{"compound": "LiTi₂N₃", "space_group": "#63", "method": "GGA-PBEsol", "shear modulus (Hill average) [GPa]": 73.39, "Young's modulus (Hill average) [GPa]": 187.6, "Poisson's ratio (Hill average)": 0.278, "longitudinal speed of sound in a polycrystal [km/s]": 8.085, "transverse speed of sound in a polycrystal [km/s]": 4.482, "elastic Debye temperature [K]": 669.1}
{"compound": "Bi₃SbTe₆", "system": "two-dimensional (2D) nanosheet, +2% biaxial strain in its plane", "method": "LDA", "electron affinity [eV]": 4.71}
{"compound": "Ni₂AgIn₃", "space_group": "#65", "method": "GGA-PBEsol", "volume [Å³/atom]": 18.3}
{"compound": "Cu2GaAlO4", "space_group": "P-3m1", "method": "SevenNet-l3i5+D3(BJ) (machine-learned potential)", "volume [Å³/atom]": 10.5}
{"compound": "beta-KP₂BiSe₆", "experiment": "volume 27.13 Å³/atom (diffraction)", "method": "PBE+D4", "volume [Å³/atom]": 26.6}
{"compound": "SnS", "space_group": "P63/mmc", "experiment": "SnS (Pnma): formation enthalpy -0.5182 eV/atom (298 K)", "method": "r²SCAN", "remark": "doubtful: it includes the strain energy of another functional's geometry", "formation energy [eV/atom]": -0.32}
{"compound": "CdSnO2", "space_group": "P21/m", "method": "mBJ", "hole mass (harmonic mean over directions) [m_e]": 1.015}
{"compound": "FeSe", "space_group": "Cmme", "system": "+3% uniaxial strain along [010], other dimensions held", "method": "r2SCAN+rVV10", "largest spin moment on one atom [μB]": 2.768}
{"compound": "BaGeCO", "space_group": "P3m1", "system": "on the lattice of PbGeCO", "method": "r2SCAN+rVV10", "density of states within about 0.2 eV of the Fermi level [states/eV per atom]": 1.007, "mean Fermi velocity [10⁵ m/s]": 2.161}
{"compound": "R8 Si", "space_group": "R-3", "system": "+1% biaxial strain in the (0001) plane", "experiment": "unstrained Si (Fd-3m): smallest direct gap 3.5 eV (approximate value)", "method": "SCC-DFTB (tight binding)", "computed smallest direct gap [eV]": 0.850}
{"compound": "GaBP₂", "space_group": "#187", "method": "LDA", "remark": "without LO-TO splitting", "highest zone-center phonon [cm-1]": 614}
{"compound": "Ti₂PdAu", "space_group": "#25", "system": "-0.75% uniaxial strain along [001]", "method": "GGA-PBEsol", "longest distance from Pd to its first shell of neighbours [Å]": 2.916, "mean transverse strain [%]": 0.228}
{"compound": "Hf3TaS6Se2", "system": "sheet", "method": "GGA-PBEsol", "lattice constant a [Å]": 3.544, "lattice constant b [Å]": 12.29, "mean distance to the nearest neighbour [Å]": 2.518, "height between the outermost atoms [Å]": 3.280, "shortest distance from S to its first shell of neighbours [Å]": 2.457, "longest distance from S to its first shell of neighbours [Å]": 2.542}
{"compound": "InAlN₂", "space_group": "#156", "method": "GGA-PBEsol", "electron effective mass [m_e]": 0.15}
{"compound": "HZO", "space_group": "#7", "system": "-1.6% biaxial strain in the (001) plane", "method": "PET-OMAD-S (machine-learned potential)", "energy relative to the unstrained cell [meV/atom]": 6.905, "mean in-plane stress, positive in tension [GPa]": -6.097}
{"compound": "Ti3Al", "space_group": "P63/mmc", "experiment": "formation enthalpy -101.2 kJ/mol (from fcc Al and alpha-Ti)", "method": "MACE-MPA-0 (machine-learned potential)", "formation energy [eV/atom]": -0.29}
{"compound": "WMoSe₄", "system": "two-dimensional (2D) nanosheet", "method": "r2SCAN+SOC", "ionization potential [eV]": 5.28}
{"compound": "Ga₄SbAs₃", "space_group": "#215", "method": "RPBE+D3", "volume [Å³/atom]": 25.1}
{"compound": "MgPtO₂", "space_group": "#166", "system": "+1% uniaxial strain along [11-20]", "method": "GGA-PBE", "volume [Å³/atom]": 11.7}
{"compound": "WReS6", "space_group": "P4/mmm", "method": "GGA-PBE", "remark": "doubtful: it includes the strain energy of another functional's geometry", "formation energy [eV/atom]": 0.14}
{"compound": "SbB2As3", "space_group": "P-6m2", "system": "+2% biaxial strain in the (0001) plane", "method": "LDA", "density of states within about 0.4 eV of the Fermi level [states/eV per atom]": 0.146, "energy relative to the unstrained cell [meV/atom]": 14.52, "mean in-plane stress, positive in tension [GPa]": 5.425}
{"compound": "β-quartz germanium dioxide", "space_group": "#180", "method": "LAK", "remark": "doubtful: it includes the strain energy of another functional's geometry", "energy relative to the Ima2 structure [meV/atom]": 30.47}
{"compound": "AgFeS₂O₈", "space_group": "#12", "method": "PBE+U", "largest spin moment on one atom [μB]": 4.350}
{"compound": "Na₂Mn₃InO₈", "space_group": "#166", "method": "PBE+U", "lattice constant a [Å]": 6.148, "lattice constant c [Å]": 15.79}
{"compound": "KLaZrTiO₆", "space_group": "#10", "method": "GGA-PBE", "mean distance from the K site to its 8 nearest neighbours [Å]": 2.832}
{"compound": "SnSe", "system": "sheet, +4.8% biaxial strain in its plane", "method": "GGA-PBEsol", "ionization potential [eV]": 5.00}
{"compound": "AgLaTiO₄", "space_group": "#107", "method": "GGA-PBEsol", "remark": "doubtful", "hole mass (harmonic mean over directions) [m_e]": 1.548}
{"compound": "CoBr2", "space_group": "P-3m1", "system": "spins ferromagnetic", "experiment": "CoBr2 (P-3m1): band gap 3.0 eV (film, 1 layer, scanning tunnelling spectroscopy)", "method": "r²SCAN", "computed band gap [eV]": 1.26}
{"compound": "TaWMoN₃", "space_group": "#156", "system": "+2% biaxial strain in the (0001) plane", "method": "GGA-PBEsol", "density of states within about 0.2 eV of the Fermi level [states/eV per atom]": 0.488}
{"compound": "cubic perovskite yttrium orthoaluminate", "space_group": "#221", "system": "at 2 GPa", "method": "GGA-PBEsol", "remark": "doubtful", "enthalpy relative to the R-3c structure [meV/atom]": 101.0}
{"compound": "ε-dititanium nitride", "space_group": "#136", "method": "GGA-PBE", "lowest optical phonon at the zone centre (negative if imaginary) [cm⁻¹]": 75.24}
{"compound": "α-cristobalite-like carbon dioxide", "system": "at 4 GPa", "method": "LDA", "computed smallest direct gap [eV]": 6.602}